Q: What does DFT (r2SCAN) give for Ti2N [P-3m1] (on the lattice of Hf2N) (remark: without LO-TO splitting)?
A: The top zone-centre optical mode is 448 cm-1.

Task: estimate the hybrid DFT (HSE06) result for Hf5ZrO3 [P31m].
Answer: D(E) averaged from about 0.2 eV below to about 0.2 eV above E_F 0.197 states/eV per atom, arithmetic mean of the Voigt and Reuss shear moduli 115.6 GPa, polycrystalline Young's modulus (Hill) 287.2 GPa, second-order elastic constant C11 341.6 GPa, second-order elastic constant C12 107.8 GPa and second-order elastic constant C13 111.8 GPa

In the lab, unstrained Mg3N2 (anti-bixbyite, Ia-3) shows a band gap of 2.8 eV.
Task: estimate the DFT-LDA result for magnesium nitride [R3̄c, rhombohedral] (under uniaxial strain of +1% in the [0001] direction).
Answer: theoretical band gap 1.36 eV

Task: estimate the vdW-DF2 result for Ga₅AlP₂Sb₄ [P3m1, trigonal] (remark: doubtful: it includes the strain energy of another functional's geometry).
Answer: enthalpy of formation -0.14 eV/atom

Q: What does HISS give for NiCu₂ [P3̄m1, trigonal]?
A: The average volume per atom is 11.3 Å³ per atom.

Task: estimate the PBEsol+D3 result for Li₂ZnSnSe₂Te₂ [C2, monoclinic].
Answer: theoretical band gap 0.82 eV

Q: What does optB88-vdW give for hafnium tungstate [P3̄m1, trigonal] ((0001) biaxial strain, ε = +1.6%) (remark: doubtful: it relaxed to a cell whose proportions differ from the given one's by over 8%)?
A: The average volume per atom is 15.1 Å³ per atom.

Q: What does DFT (r2SCAN) give for Ti₄CN₃ [P2/m, monoclinic]?
A: The mean Ti-site bond distance (CN = 6) is 2.132 Å.

Q: What does DFT (r2SCAN) give for Co₂NiAl₃ [C2/m, monoclinic] ((001) biaxial strain, ε = -3%)?
A: The frequency of the lowest Γ-point optical mode (negative values denote imaginary frequencies) is 188.9 cm-1.

Task: estimate the DFT (r2SCAN) result for Cu3Au-type Ni₃Sn ((001) biaxial strain, ε = +1.5%).
Answer: density 9.623 g/cm3, mean nearest-neighbor separation 2.607 Å, shortest bond length from Ni to its first coordination sphere 2.607 Å, longest Ni bond length in the first coordination shell 2.647 Å and ε_zz (z normal to the (001) plane) -1.588 %

Q: What does AM05 give for Na₅LiO₆ [R32, rhombohedral]?
A: The average electron effective mass is 0.63 m_0.

In the lab, unstrained NiSnF6 (R-3) shows a volume of 13.18 Å³/atom (diffraction).
Task: estimate the DFT (r2SCAN) result for NiSnF₆ [R3̄, rhombohedral] (under uniaxial strain of -2% in the [0001] direction).
Answer: average volume per atom 12.9 Å³ per atom

Q: What does optB88-vdW give for RbLi2CuS2 [I4/mmm]?
A: The enthalpy of formation is -1.18 eV/atom.

Q: What does MS0 give for Ba2SrS3 [P-3m1]?
A: The enthalpy of formation is -2.35 eV/atom.

Q: What does DFT (PBEsol) give for Mg₅STe₄ [I4̄m2, tetragonal]?
A: The average electron effective mass is 0.20 m_0.

Task: estimate the DFT (r2SCAN) result for ZrAgIn₂ [P4/mmm, tetragonal].
Answer: ρλ perpendicular to the c-axis 19.53 10⁻¹⁶ Ω m² and ρλ along the c-axis 14.14 10⁻¹⁶ Ω m²

Task: estimate the DFT (PBEsol) result for Y₄ZnAl₃ [P4/mmm, tetragonal].
Answer: D(E) averaged from about 0.2 eV below to about 0.2 eV above E_F 0.483 states/eV per atom, arithmetic mean of the Voigt and Reuss shear moduli 41.35 GPa, polycrystalline Young's modulus (Hill) 103.3 GPa, second-order elastic constant C11 142.9 GPa, second-order elastic constant C12 6.16 GPa and second-order elastic constant C13 55.82 GPa

Experimentally, unstrained ZnMoO4 (wolframite, P2/c) has a band gap of 3.22 eV.
Task: estimate the HISS result for zinc molybdate [P2₁/c, monoclinic] (ε_biax = -1.5% in the (001) plane, all other strains zero).
Answer: theoretical band gap 6.52 eV

Task: estimate the WC result for LaPdSb [F-43m].
Answer: theoretical band gap 0.38 eV

Q: What does r²SCAN+SOC give for CaZrGeO₅ [C2/c, monoclinic] ((001) biaxial strain, ε = -0.8%)?
A: The average volume per atom is 13.3 Å³ per atom.

Task: estimate the DFT (r2SCAN) result for Au₄CuSn [Cmmm, orthorhombic].
Answer: λ_ep 0.613 and electron mean free path at 300 K 7.931 nm

Q: What does PBEsol+D3(BJ) give for MgCd₄Se₅ [I4̄, tetragonal] (remark: doubtful: it includes the strain energy of another functional's geometry)?
A: The enthalpy of formation is -0.60 eV/atom.

Task: estimate the r²SCAN+SOC result for SrAlGa₄ [P6/mmm, hexagonal] (constrained to the SrMgGa₄ lattice).
Answer: D(E) averaged from about 0.2 eV below to about 0.2 eV above E_F 0.320 states/eV per atom

Q: What does DFT (PBEsol) give for PtNiB2 [Pmn21]?
A: The frequency of the lowest Γ-point optical mode (negative values denote imaginary frequencies) is 98.53 cm-1, the λ_ep is 0.458 and the electron mean free path at 300 K is 4.755 nm.